DFT results

Calculations on tetragonal F5 K2 Mn1 Rb1 (#127) with r²SCAN yield a theoretical band gap on the k-point mesh, which may exceed the true gap (0 if below 0.1 eV) of 1.75 eV. Calculations on cubic Al3 Ga1 Sb4 (#215) (under 1.5 GPa pressure) with GGA-PBE yield a mean atomic volume of 29.3 Å³ per atom. With LAK, we obtain for a sheet of Hf4S3Te3Se2 an ionization energy of 4.85 eV. Calculations on rock-salt hafnium mononitride with revPBE yield a density of states N(E) averaged over approximately E$_F$ ± 0.2 eV of 0.318 states/eV per atom and an average Fermi velocity of 10.52 10⁵ m/s. With GGA-PBE, we obtain for tetragonal Br1 Cs2 I1 (#123) a Debye temperature (elastic) of 106.9 K. Calculations on ScGaAl2N4 (P3m1) (-0.75% biaxial strain in the (0001) plane) with GGA-PBEsol yield a (0001) out-of-plane strain of 0.542 %. With revPBE, we obtain for cubic Ag3 Pt1 (#221) an average Fermi velocity of 8.600 10⁵ m/s. Calculations on monoclinic Fe2 Mn1 Ni3 (#12) with GGA-PBEsol yield an E$_f$ of -0.01 eV/atom. With GFN1-xTB (tight binding), we obtain for monoclinic Al4 Ga4 P7 Sb1 (#6) (remark: without LO-TO splitting) a maximum zone-center phonon frequency (no LO-TO splitting) of 394 cm-1. With r²SCAN, we obtain for Au (Fm-3m) (+4.5% biaxial strain in the (001) plane) a density of states N(E) averaged over approximately E$_F$ ± 0.2 eV of 0.274 states/eV per atom and an average Fermi velocity of 14.37 10⁵ m/s. With SevenNet-l3i5 (machine-learned potential), we obtain for ReTe2 (Pa-3) (remark: doubtful: it includes the strain energy of another functional's geometry) a total energy per atom referenced to the 2H (trigonal prismatic) polymorph of -22.35 meV atom⁻¹. With r²SCAN, we obtain for LaScO3 (P3m1) (at 1.5 GPa) a lattice parameter a of 3.688 Å, a c of 5.822 Å, a crystallographic density D$_x$ of 5.614 g/cm^3, a mean nearest-neighbour (NN) spacing of 2.192 Å, a shortest La–neighbor distance in the first coordination shell of 2.341 Å and a distance from lanthanum to the furthest atom in its first coordination sphere of 2.745 Å. In experiments on LaScO3 (perovskite, Pnma) at ambient pressure, the density is 5.786 g/cm³ (from unit-cell volume). With GGA-PBEsol, we obtain for tetragonal As1 In2 P1 (#115) a K$_0$ of 60 GPa. With PET-OMat-S (machine-learned potential), we obtain for rhombohedral Al2 As1 P1 (#160) (biaxially strained by +0.5% in the (0001) plane) a mean atomic volume of 22.3 Å³ per atom. Calculations on B1 cadmium(II) oxide with TPSS (remark: doubtful) yield a density of states N(E) averaged over approximately E$_F$ ± 0.2 eV of 0.041 states/eV per atom. Calculations on rock-salt YSe (Fm-3m) with GGA-PBEsol yield a mean atomic volume of 23.0 Å³ per atom. Measurements on YSe (Fm-3m) find a volume of 23.19 Å³/atom (diffraction). Calculations on trigonal O3 Ti1 Y1 (#156) (under 20 GPa pressure) with LAK yield a density of states N(E) averaged over approximately E$_F$ ± 0.2 eV of 0.326 states/eV per atom, a spin polarisation near the Fermi level of 100 % and a largest local spin magnetic moment μ$_{spin}$ of 0.910 μ_B. In experiments on O3 Ti1 Y1 (Pnma), the ordered moment is 0.753 μB (for Ti, the component along the 7.6 Å axis, at 2 K, by neutron diffraction, on a powder). Calculations on trigonal Se6 Sn2 V1 (#164) with GGA-PBEsol yield a theoretical bandgap of 0.00 eV. Calculations on cubic Cd4 Ni3 Sn3 (#229) with GGA-PBE yield a magnetic moment per atom of 0.00 μB per atom. Calculations on trigonal Cd1 Te2 Zn1 (#156) (biaxially strained by -0.8% in the (0001) plane) with GGA-PBE yield a harmonic mean of the directional hole effective masses of 0.186 m_e, a strain energy E$_s$ of 1.059 meV atom⁻¹ and a mean in-plane normal stress in the tension-positive convention of -0.627 GPa. With r²SCAN, we obtain for Ta4VC5 (C2/m) (at 6 GPa) a density of states N(E) averaged over approximately E$_F$ ± 0.2 eV of 0.327 states/eV per atom. With GFN1-xTB (tight binding), we obtain for rhombohedral Ge1 Si13 (#146) a mean atomic volume of 22.2 Å³ per atom. With GGA-PBE, we obtain for YScTa2O8 (P2) (+0.8% uniaxial strain along [010]) (remark: doubtful) a harmonic mean of the directional hole effective masses of 2.646 m_e. Calculations on orthorhombic Li4 Mo1 P4 Ru3 (#38) with GGA-PBE yield a density of states N(E) averaged over approximately E$_F$ ± 0.4 eV of 0.481 states/eV per atom. With EAM (force field), we obtain for orthorhombic Co1 Ni2 Pt1 (#65) (remark: without LO-TO splitting) a maximum zone-center phonon frequency (no LO-TO splitting) of 289 cm-1. Calculations on a 2D slab of Bi1 Sb1 Te3 with GGA-PBE yield an ionization energy of 5.10 eV. With revPBE, we obtain for a sheet of PtSe2 an EA of 4.36 eV. With GGA-PBE, we obtain for tetragonal tungsten triselenide (#113) an E$_f$ of -0.02 eV/atom. Calculations on hexagonal As1 Hf2 P1 Ru2 (#174) (biaxially strained by -2% in the (0001) plane) with SevenNet-0 (machine-learned potential) yield a mean atomic volume of 15.7 Å³ per atom. With Tersoff (force field), we obtain for hexagonal Ge1 Si1 (#194) (-2.4% uniaxial strain parallel to [11-20]) a strain energy E$_s$ of 5.581 meV atom⁻¹ and a uniaxial stress σ (positive in tension) of -3.442 GPa. With GGA-PBE, we obtain for InGaTe2 (I4/mcm) (+2.4% biaxial strain in the (001) plane) a theoretical bandgap of 0.00 eV. With GGA-PBEsol, we obtain for tetragonal Hf1 O8 Zr3 (#111) (remark: doubtful: the result may have an error that comes from the set-up or the analysis) a distance from zirconium to the furthest atom in its first coordination sphere of 2.340 Å.